Computed values

Within N12, cubic intermetallic LiZrRhSn (110) in F-43m, No. 216 (6.8 Å film) is found to have a work function of 2.92 eV.
Within SG4, a neutral missing Sr atom (6-fold site) in monoclinic intermetallic Sr3MgCu3 in P2_1/m, No. 11 (28-atom cell) is found to have a density of states within about 0.4 eV of the Fermi level of 0.575 states/eV per atom.
Within HSE06, the (100) surface of RbNa4I5 in C2/m (13.4 Å film) is found to have an ionization energy of 6.56 eV.
hexagonal strontium palladium phosphide SrPdP (11-20) in P-6m2, No. 187 (10.2 Å film) was studied in MS-PBEl (remark: doubtful: it includes the strain energy of another functional's geometry), where its surface energy equals 0.98 J/m2.
Ti substituting for Nb (3-fold site) in hexagonal niobium(III) nitride in P-62m, No. 189 (1 in 18) was studied in r2SCAN+SOC, where its density of states within about 0.4 eV of the Fermi level equals 0.101 states/eV per atom.
Within r2SCAN+SOC, a neutral missing Rh atom in trigonal intermetallic Zr3IrRh2Zn3 in P31m, No. 157 (27-atom cell) is found to have a density of states within about 0.4 eV of the Fermi level of 0.702 states/eV per atom.
tetragonal intermetallic Sc4ZrAg5 in P4/mmm, No. 123 was studied in PET-OMat-S (machine-learned potential) (remark: without LO-TO splitting), where its highest zone-center phonon frequency equals 197 cm-1.
hexagonal magnesium yttrium nitride MgY2N in P6_3/mmc, No. 194 was studied in r2SCAN, where its lattice constant a equals 3.492 Å and its lattice constant c equals 16.79 Å.
Within HSE06, Co substituting for Pd (14-fold site) in orthorhombic palladium boride Pd3B in Pnma, No. 62 (1 in 24) is found to have a substitution energy of 0.48 eV.
Within HSE06, wolframite nickel tungsten oxide (remark: not the ground state) is found to have a theoretical widest gap near the Fermi level of 3.188 eV, a theoretical gap between filled and empty levels of 3.188 eV and a largest spin moment on one atom of 1.714 μB. When it is measured, the band gap is 3.0 eV (monoclinic wolframite, powder, 300 K, optical absorption) and the ordered moment is 2.25 μB (for Ni, by neutron diffraction, on a single crystal).
monoclinic gold bismuth oxide AuBiO2 (001) in P2_1/m, No. 11 (11.8 Å film) was studied in r2SCAN+D3(BJ), where its surface energy equals 0.39 J/m2.
Within LDA, K substituting for Sr in SrTa2O6 in Pnma (1 in 4) is found to have a net spin moment of the cell of 0.996 μB and a largest spin moment on one atom of 0.394 μB.
Within PBEsol, S substituting for F (4-fold site) in Rb2NaNbOF5 in I4mm (1 in 20) (remark: doubtful: the average over energy may be far from the value at the Fermi level itself, and can even change the other way) is found to have a density of states within about 0.4 eV of the Fermi level of 0.283 states/eV per atom.
Within vdW-DF3-opt2, a (001) film of Rh2B (about 8 Å thick) is found to have a work function of 5.37 eV.
Within r2SCAN+SOC, monoclinic Rh2AsSb (001) in P2_1/c, No. 14 (5.8 Å film) is found to have a theoretical band gap of 0.00 eV.
Within HSE06, Sb substituting for Te in orthorhombic Zn4S3Te in Amm2, No. 38 (1 in 4) (remark: doubtful: a hybrid seldom loses a moment, so this one has probably kept a false state from its start) is found to have a theoretical widest gap near the Fermi level of 0.724 eV, a theoretical gap between filled and empty levels of 0.000 eV, a net spin moment of the cell of 0.000 μB and a largest spin moment on one atom of 0.000 μB.
Within HSE06, monoclinic PbLa5SiO12 in C2, No. 5 is found to have a density of states within about 0.4 eV of the Fermi level of 0.352 states/eV per atom.
Within r2SCAN+D3(BJ), a neutral missing Hf atom (site 1 of 4) in trigonal TiHf4S4Se6 in P3m1, No. 156 (45-atom cell) is found to have a mean outward shift of the defect site's first shell of neighbours of 0.426 Å and a largest shift of a host atom of 0.872 Å.
Within HSEsol, tetragonal intermetallic Mg5AgIn4 (110) in P4/mmm, No. 123 (9.2 Å film) (remark: doubtful: the run may have ended in a false, metastable or unconverged electronic or spin state) is found to have a density of states within about 0.2 eV of the Fermi level of 0.353 states/eV per atom.
A neutral missing Li atom in tetragonal CuLa2LiO2S2 in P-4m2, No. 115 (32-atom cell, from the pure elements) was studied in HSE06 (remark: doubtful: it includes the strain energy of another functional's geometry), where its formation energy equals 3.12 eV.
Within HSE06, a neutral Mo-on-Ag antisite in Mo4Pt3Ag in Cmm2 (32-atom cell, from the pure elements) (remark: doubtful: it includes the strain energy of another functional's geometry) is found to have a formation energy of -1.50 eV.
The (110) surface of HfNbTi3C5 in I4mm (8.8 Å film) was studied in r2SCAN, where its mean distance to the nearest neighbour equals 2.134 Å, its distance between the film's outermost nuclei equals 6.856 Å and its shortest distance between two atoms equals 2.071 Å.
tetragonal rubidium gallium iodide Rb4GaI5 (100) in I4, No. 79 (16.9 Å film) was studied in HSE06, where its theoretical band gap equals 3.96 eV.
A neutral missing Si atom (site 4 of 9) in triclinic Sn2Ge5Si9 in P1, No. 1 (32-atom cell) was studied in optB88-vdW, where its theoretical gap between filled and empty levels equals 0.000 eV.